DFT results

According to r²SCAN+rVV10, monoclinic Ge3SCl4 (Cc) has an average volume per atom of 26 Å^3/atom. According to r²SCAN, rhombohedral CaNiCuAl (R3m) has an average volume per atom of 19 Å^3/atom. At the r²SCAN+rVV10 level, CsKPo (Pnma) shows an average volume per atom of 48 Å^3/atom. According to r²SCAN, tetragonal MgPtCuZn (I-4m2) has an average volume per atom of 14 Å^3/atom. According to r²SCAN+rVV10, monoclinic Bi2RhS4Cl (C2/m) has an average volume per atom of 22 Å^3/atom. At the r²SCAN level, tetragonal Zr5CN4 (I4/m) shows an average volume per atom of 12 Å^3/atom. At the r²SCAN level, tetragonal Ti5Ga2Ge (I4/mcm) shows an average volume per atom of 16 Å^3/atom. At the r²SCAN level, orthorhombic KVO2(IO3)2·H2O (P212121) shows an average volume per atom of 14 Å^3/atom. When it is measured, the volume is 14.29 Å³/atom (293 K, diffraction). At the r²SCAN+U level, rhombohedral Fe2(CO3)3 (R3) shows an average volume per atom of 12 Å^3/atom. At the r²SCAN+rVV10 level, triclinic C9H10Br2O (P-1) shows an average volume per atom of 11 Å^3/atom. Experimentally, it has a volume of 11.26 Å³/atom (150 K, diffraction). According to r²SCAN, tetragonal ordered Sr0.25Ca0.75Au (P4/mmm) has an average volume per atom of 25 Å^3/atom. At the r²SCAN level, tetragonal LaCo4Zn8 (I4/mmm) shows an average volume per atom of 15 Å^3/atom.